Simulation summary

DFT (PBE) predicts that YbMg2Bi2 in P-3m1 (-1.2% biaxial strain in the (0001) plane) has a mean atomic volume of 29.6 Å³/atom. In experiments on unstrained YbMg2Bi2 (P-3m1), the volume is 29.57 Å³/atom (173 K, diffraction). PET-MAD-S 1.6 (machine-learned potential) gives H2ZnSO5 in P-1 (-3.6% biaxial strain in the (100) plane) a mean atomic volume of 9.4 Å³/atom. As measured, unstrained H2ZnSO5 (C2/c) has a volume of 9.83 Å³/atom (diffraction). DFT (PBE) gives NiAs in P63/mmc (started as wurtzite) a mean atomic volume of 17.3 Å³/atom. When NiAs (Cmc21) is measured, the volume is 14.27 Å³/atom (diffraction). rev-vdW-DF2 predicts that SbBN2 in Pmma has a mean atomic volume of 12.8 Å³/atom. BLYP gives RbYTiO4 in I4mm a mean atomic volume of 16.8 Å³/atom. PET-MAD-S 1.6+D3(BJ) (machine-learned potential) gives beta-CuBr a mean atomic volume of 22.1 Å³/atom. When it is measured, the volume is 23.77 Å³/atom (diffraction). DFT-LDA gives β-SiC a mean atomic volume of 10.2 Å³/atom. When SiC (F-43m) is measured, the volume is 10.35 Å³/atom (diffraction). DFT (PBEsol) gives SrSnI2 in P-3m1 a mean atomic volume of 37.6 Å³/atom. EAM (force field) predicts that W7Mo in C2/m (+0.5% biaxial strain in the (001) plane) has a mean atomic volume of 16.0 Å³/atom. DFT-LDA predicts that BaFCl in P4/nmm has a mean atomic volume of 21.7 Å³/atom. When it is measured, the volume is 23.25 Å³/atom (diffraction). rev-vdW-DF2 gives Ta2Si3C4Ge in P3m1 a mean atomic volume of 12.9 Å³/atom. r2SCAN meta-GGA predicts that IrNiSi4 in R-3m (at 2.5 GPa) has a mean atomic volume of 14.0 Å³/atom. rigid-ion Morse (force field) predicts that GeSi3O8 in C2 (-2% biaxial strain in the (100) plane) has a mean atomic volume of 13.9 Å³/atom. PBE+D3(BJ) predicts that Bi2O2ICl in Pmn21 has a mean atomic volume of 22.6 Å³/atom. DFT-LDA predicts that Ca3PbSe4 in Pmmm has a mean atomic volume of 25.4 Å³/atom. DFT (PBE) predicts that TiVCo2 in Pmm2 (+1.2% biaxial strain in the (001) plane) has a mean atomic volume of 12.6 Å³/atom. r2SCAN meta-GGA gives ThPt2Ge2 in P4/nmm (+2% biaxial strain in the (001) plane) a mean atomic volume of 19.4 Å³/atom. DFT (PBEsol) gives Ta2VN3 in P-6 a mean atomic volume of 10.5 Å³/atom. DFT (PBEsol) gives GeTi3C3Sn in Pmmm a mean atomic volume of 12.5 Å³/atom. r2SCAN meta-GGA gives Cr3Pt in P63/mmc a mean atomic volume of 12.5 Å³/atom. In the lab, Cr3Pt (Pm-3n) shows a volume of 13.08 Å³/atom (diffraction). DFT (PBE) gives Co4GeSi3 in R3 (-0.5% biaxial strain in the (0001) plane) a mean atomic volume of 11.3 Å³/atom. MACE-MPA-0 (machine-learned potential) predicts that HfFe6Ge6-type LuMn6Sn6 (+2% biaxial strain in the (0001) plane) has a mean atomic volume of 18.8 Å³/atom. PET-MAD-S 1.6 (machine-learned potential) gives Sr2TiTaO6 in P4/mmm (+1.5% biaxial strain in the (001) plane) a mean atomic volume of 12.9 Å³/atom. PW91 gives TiNbSi2 in Pmmm a mean atomic volume of 15.4 Å³/atom.